Simulation summary

Formula  Space group  Case  Theory  Result  lab value
LaRhGe3  I4mm  -  DFT (r2SCAN)  net magnetic moment μ 0.0 μ_B/atom  -
anti-K2NiF4-type Sr4Sb2O  -  -  AFQMC on cohesion (with the RPA's size correction)  E_coh (AFQMC) 3.92 eV/atom; relative correlation contribution to the cohesive energy 38.3 %  -
ScFe2Si2  Pbcm  -  DFT (r2SCAN)  computed lowest direct bandgap 0.35 eV  -
Mg2GeSiN4  I-42m  (102) surface  DFT (r2SCAN)  surface energy per unit area 1.8 J m⁻²  -
InSiS3  P-31m, no. 162  -  GW (G₀W₀@r²SCAN)  computed band gap 3.0 eV  -
CrGa4  Pnnm  u: 6.2, j: 0.76, double counting: fixed, bands: pbesol, kelvin: 600  PBEsol+DMFT at 600 K with U = 6.2 eV, J = 0.76 eV and a fixed double counting, paramagnetic  computed paramagnetic-phase band gap from dynamical mean-field theory 0.0 eV; largest long-lived local moment along one axis in paramagnetic DMFT 4.09 μ_B; largest unscreened (instantaneous) local moment along one axis within DMFT 4.221 μ_B  -
BiCu3Se4  I-42m, no. 121  -  DFT (r2SCAN)  computed band gap 0.0 eV  -
BiInS2  P2_1/m, no. 11  -  hybrid DFT (HSE06)  density 6.08 g/cm³  -
Ca4NH5  R-3m, no. 166  -  r²SCAN+rVV10  computed band gap 1.2 eV  -
YInSe2  R-3m, no. 166  -  AFQMC on cohesion (with the RPA's size correction)  E_coh (AFQMC) 4.59 eV/atom; relative correlation contribution to the cohesive energy 35 %  -
BP4S3Br3  P2_1/m, no. 11  -  r²SCAN+D4  net magnetic moment μ 0.0 μ_B/atom  -
CePtSb  F-43m, no. 216  -  the relaxation of a second structure type (r²SCAN)  DFT bandgap change ΔEg on going to the ZrBeSi-type phase -0.36 eV; relative volume change on going to the ZrBeSi-type phase -3.6 %  -
FeCo3Ge  Cmcm, no. 63  -  DFT (r2SCAN)  computed band gap 0.0 eV  -
dolomite-type MgSn(BO3)2  -  V_O  the study of a defect in DD-RSH-CAM (with r²SCAN's lattice and size correction)  DD-RSH-CAM donor transition level below the conduction band minimum 3.75 eV; DD-RSH-CAM energy separation between the deepest defect level and the nearer of the VBM and CBM 3.75 eV  -
Sr2AlSbO6  Fm-3m, no. 225  -  DFT (r2SCAN)  elastic shear modulus 118 GPa; Young modulus 290 GPa  -
SrZn(CO3)2  R-3, no. 148  (0001) surface plane  r²SCAN+rVV10  surface energy per unit area 0.8 J m⁻²  -
Bi(SO4)F  C2/m, no. 12  -  DFT (r2SCAN)  formation energy -1.7 eV/atom  -
SnV2O6  C2/m  -  r²SCAN+U  formation energy -2.3 eV/atom  -
Ti6TlSb  Pm-3, no. 200  -  DFT (r2SCAN)  elastic shear modulus 50 GPa; Young modulus 131 GPa  -
CuCdAlTe3  Cm  -  the RPA on the volume (on r²SCAN's orbitals)  RPA equilibrium volume 29.63 Å3/atom  -
γ′-Fe3NiN  -  -  DFT (r2SCAN)  compression modulus 205 GPa  -
CdAlSbSe  R3m  -  hybrid DFT (HSE06)  computed band gap 1.2 eV  -
CuMg2InS4  I-42m, no. 121  -  DFT (r2SCAN)  density 3.36 g/cm³; energy relative to the most stable decomposition products 28 meV atom⁻¹; E_coh 3.82 eV/atom  -
Ba4BiInO8  Cmmm, no. 65  (100) surface plane  DFT (r2SCAN)  surface energy per unit area 0.9 J m⁻²  -
Nb14S5  Pnma  -  DFT (r2SCAN)  net magnetic moment μ 0.0 μ_B/atom  -
perovskite NaUO3  -  -  DFT (r2SCAN)  formation energy -3.1 eV/atom  formation enthalpy = -1496 kJ/mol (298.15 K, solution calorimetry)
Ba3BiO6  P2_1/c, no. 14  -  r²SCAN+rVV10  net magnetic moment μ 0.1 μ_B/atom  -
Hf2Co7  Fmmm, no. 69  (010) surface plane  DFT (r2SCAN)  surface energy per unit area 2.4 J m⁻²  -
Li3Ni4SbO8  I4/mmm  (100) surface  DFT (r2SCAN)  surface energy per unit area 1.4 J m⁻²  -
Pb4SnTe5  R-3m, no. 166  -  HSE06 with spin-orbit coupling  computed band gap 0.1 eV  Pb0.8Sn0.2Te (alloy, Fm-3m): band gap = 0.21 eV (300 K, p-type, electrolyte contact, near-surface region, capacitance-voltage extrapolation)
μ-phase Ta7Fe6  -  -  DFT (r2SCAN)  compression modulus 202 GPa  -
Al3BC  P63/mmc  -  DFT (r2SCAN)  elastic shear modulus 141 GPa; Young modulus 324 GPa  -